First-principles data

1. LuYO3 in P63/mmc: DFT-HSE06 calculated band gap 4.8 eV
2. PtRe2C in R-3m: DFT-r2SCAN bulk modulus 354 GPa
3. Nd2Si2O7 in P-1: HSE06, of the electrons alone, at long wavelengths refractive index 1.808, birefringence 0.030
4. Sn3Mg2Se8 in P-3m1: r2SCAN+rVV10 volume 25 Å³ per atom
5. Ga2Te3 in P4_2/n: r2SCAN+rVV10 energy of formation -0.3 eV per atom [measured: Ga2Te3 (α, F-43m): formation enthalpy = -239 kJ/mol, or -0.495 eV/atom]
6. PbZr2O in P-3m1: DFT-r2SCAN energy of formation -1.4 eV per atom
7. SrSnP2O8 in C2/c: DFT-HSE06 volume 14 Å³ per atom [measured: volume = 13.23 Å³/atom (293 K, diffraction)]
8. ZnMoO4 in P-1: DFT-r2SCAN bulk modulus 73 GPa
9. Ni4SmLa3 in P3m1, H at an interstitial site: DFT-r2SCAN (remark: 4f moments left out) binding energy of one added H atom 0.98 eV, volume that one added H atom takes up 1.1 Å³, change of the cell's net moment with one H atom added -0.27 μB
10. Al2Be13Si13P28 in P1, (010)-oriented surface: DFT-r2SCAN surface energy 1.3 J/m²
11. Al3MgLaC2N2 in C2/m: DFT-r2SCAN energy of formation -0.8 eV per atom
12. Fe2ScSi2 in I4/mmm: DFT-r2SCAN density 4.92 g/cm³, energy above competing phases 30 meV/atom, cohesive energy 5.08 eV/atom, states at Fermi level 0.35 per eV per atom
13. Al14Sr12O33 in P1: DFT-r2SCAN energy of formation -3.3 eV per atom
14. Chevrel-phase Mo6KS8: DFT-r2SCAN density 4.89 g/cm³, energy above competing phases 29 meV/atom, cohesive energy 4.79 eV/atom, states at Fermi level 0.52 per eV per atom
15. BiLi2SbO6 in Pnn2: DFT-r2SCAN volume 12 Å³ per atom
16. TiBiNaO4 in P2/c: r2SCAN+rVV10 (remark: or more) electron mass in the heaviest direction 50 mₑ, hole mass in the heaviest direction 50 mₑ
17. BeZnMg2Te4 in Pc, carriers: holes: DFT-HSE06 hole mass in HSE06, in the lightest direction 0.55 mₑ, hole mass in HSE06, in the heaviest direction 1.05 mₑ, assured density-of-states mass of the holes in HSE06 0.65 mₑ, complexity factor of the holes in HSE06 0.9, assured complexity factor of the holes in HSE06 0.9, least vertical distance from the holes' band to the next, near its edge, in HSE06 0.03 eV
18. CuYSe2 in Pnma, (101)-oriented surface: DFT-r2SCAN ionization potential 5.1 eV
19. Sc3SiB6 in Cmcm: DFT-r2SCAN net moment 0.0 μB per atom
20. RbF in P6_3/mmc: r2SCAN+rVV10 density 4.00 g/cm³, energy above competing phases 10 meV/atom, cohesive energy 3.77 eV/atom [measured: RbF (Fm-3m): cohesive energy = 169.8 kcal/mol; RbF (NaCl structure, Fm-3m): density = 3.844 g/cm³ (298 K, X-ray density, X-ray diffraction)]
21. Sn4Ni4ZrTh3 in P-43m: the study of doping limits (r2SCAN+rVV10, against HSE06's band edges) n-type doping limit below the conduction-band bottom -1.31 eV
22. Re3W2O2N8H5 in Cm, (201)-oriented surface: r2SCAN+rVV10 (remark: may be polar) surface energy 2.0 J/m²
23. Ga2S3 in Imm2: r2SCAN+rVV10 bulk modulus 19 GPa [measured: Ga2S3 (Cc): bulk modulus = 47 GPa (powder, high-pressure X-ray diffraction)]
24. RuRe3V12 in Pm-3m: DFT-r2SCAN bulk modulus 248 GPa